With HSE06@PBE, we obtain for a sheet of Sb4SSeTe4 [Cm] (2 layers) a computed smallest direct gap of 0.688 eV.
With DFT-r2SCAN, we obtain for Sc2MnRh5B2 [P4/mbm] (remark: not the ground state) a density of states within about 0.4 eV of the Fermi level of 0.361 states/eV per atom, a spin polarisation near the Fermi level of 25.90 % and a largest spin moment on one atom of 3.964 μB.
With SCAN, we obtain for MgCu9Sn2 [R-3m] a density of states within about 0.4 eV of the Fermi level of 0.328 states/eV per atom.
Calculations on ZrCuGa [P-6m2] with DFT (LDA) (remark: doubtful: it includes the strain energy of another functional's geometry) yield a formation energy of -0.47 eV per atom.
Calculations on HfNi7As2 [I4/mmm] with DFT-r2SCAN yield a density of states within about 0.2 eV of the Fermi level of 0.495 states/eV per atom.
Calculations on substitutional Te on the S site (TeS) in LiYbS2 [R-3m] (site fraction 1/14) with r2SCAN+rVV10 yield a density of states within about 0.4 eV of the Fermi level of 2.793 states/eV per atom.
With DFT-PBEsol, we obtain for a (001)-oriented ScFe4P2 surface [P4_2/mnm] (5.3 Å thick) a surface energy of 2.76 J/m².
With vdW-DF2, we obtain for a (100)-oriented ScZrIn surface [I4mm] (4.9 Å thick) a work function of 3.65 eV.
Calculations on a neutral H interstitial in NiAuTe4 [P2/m] (24-atom cell) with DFT-PBEsol yield a density of states within about 0.4 eV of the Fermi level of 0.525 states/eV per atom.
With DFT-PBEsol, we obtain for the (001) surface of SrNiO3 [Pnma] (10.7 Å film) a computed band gap of 0.00 eV.
Calculations on C substituting for O (next to 2 Mo and 1 Ni) in wolframite-type NiMoO4 [P2/c] (1 in 32) with DFT-r2SCAN (remark: not the ground state) yield a computed widest gap near the Fermi level of 0.642 eV and a computed gap between filled and empty levels of 0.642 eV. In experiments on undoped NiMoO4 (P2/c), the band gap is 1.7 eV (polycrystal, 295 K, optical reflectance edge).
Calculations on a (010)-oriented Pb4SnS4Se surface [Imm2] (11.8 Å thick) with DFT-r2SCAN yield an electron affinity of 3.03 eV.
Calculations on SrRh2O6 [P-31m] with PBEsol+SOC yield a magnetic moment of 0.22 μB per atom.
Calculations on a (10-10)-oriented wurtzite CdTe surface (15.8 Å thick) with PET-OMat-S (machine-learned potential) yield a surface energy of 0.17 J/m².
With DFT-HSE06, we obtain for substitutional Mg on the Mn site (MgMn) (site 2 of 2) in CaMn2SnO6 [R3] (site fraction 1/8) a computed widest gap near the Fermi level of 2.053 eV, a computed gap between filled and empty levels of 2.053 eV, a net spin moment of the cell of 27 μB and a largest spin moment on one atom of 4.313 μB.
With r2SCAN+D3(BJ), we obtain for Li2H8AsPC2O6 [P2_1] an electron effective mass of 0.61 electron masses.
With GAM, we obtain for a (100)-oriented Mn2ZrWO8 surface [Cmmm] (9.7 Å thick) (remark: not the ground state; doubtful: it includes the strain energy of another functional's geometry) a surface energy of 0.82 J/m².
With SOGGA, we obtain for Mg2HgZn2Te5 [Imm2] an electron effective mass of 0.09 electron masses.
Calculations on a (010)-oriented Ag2Al surface [P2_1/m] (7.5 Å thick) with DFT-HSE06 yield a work function of 4.16 eV.
Calculations on Zr2PtSi2 [P4/mbm] with DFT-r2SCAN yield a density of states within about 0.2 eV of the Fermi level of 0.434 states/eV per atom.
Calculations on ZrTa2Fe3 [P4/mmm] with PBEsol+DMFT yield a largest lasting moment of a d shell in the paramagnet of 0.719 μB, a largest instantaneous moment of a d shell of 1.830 μB and a mass enhancement of the quasiparticles of 1.952.
Calculations on CsLaTe2 [R3m] with DFT-HSE06 yield an electron effective mass of 0.57 electron masses.
With DFT-r2SCAN, we obtain for W8Ru [I4/mmm] a density of states within about 0.2 eV of the Fermi level of 0.714 states/eV per atom.
Calculations on substitutional Al on the Zn site (Al_Zn) in La2ZnVO6 [R-3] (site fraction 1/4) with DFT-PBEsol yield a density of states within about 0.4 eV of the Fermi level of 0.361 states/eV per atom, a spin polarisation near the Fermi level of 98.58 %, a net spin moment of the cell of 5 μB and a largest spin moment on one atom of 0.989 μB.
Calculations on substitutional Cu on the Co site (CuCo) (next to 5 Co, 1 Ru and 8 Si) in RuCo4Si5 [P4/mmm] (site fraction 1/16) with DFT-PBEsol (remark: doubtful) yield a net spin moment of the cell of 2.225 μB.
Calculations on substitutional Mn on the Ta site (MnTa) in M-YTaO4 [C2/c] (site fraction 1/4) with DFT-r2SCAN yield a substitution energy of 6.10 eV.
Calculations on a (110)-oriented LiYS2 surface [I4_1/amd] (9.5 Å thick) with EV93 yield an ionization energy of 4.54 eV.
Calculations on substitutional Nb on the vanadium site (Nb_V) (next to 2 Ru and 6 V) in V8Ru [I4/mmm] (site fraction 1/24) with r2SCAN+rVV10 yield a density of states within about 0.4 eV of the Fermi level of 1.154 states/eV per atom.
Calculations on IrAsTe [P2_13] with DFT-HSE06 yield a computed widest gap near the Fermi level of 1.510 eV and a computed gap between filled and empty levels of 1.510 eV.
With HISS, we obtain for ZrNi2Si2 [Fmmm] a computed band gap of 0.00 eV.
With r2SCAN+SOC, we obtain for Mg6RhBi2 [P-62m] (remark: doubtful) a density of states within about 0.2 eV of the Fermi level of 0.253 states/eV per atom.
Calculations on substitutional Co on the Cu site (CoCu) in chalcopyrite CuBS2 (site fraction 1/8) with TM yield a net spin moment of the cell of 1.999 μB and a largest spin moment on one atom of 1.659 μB.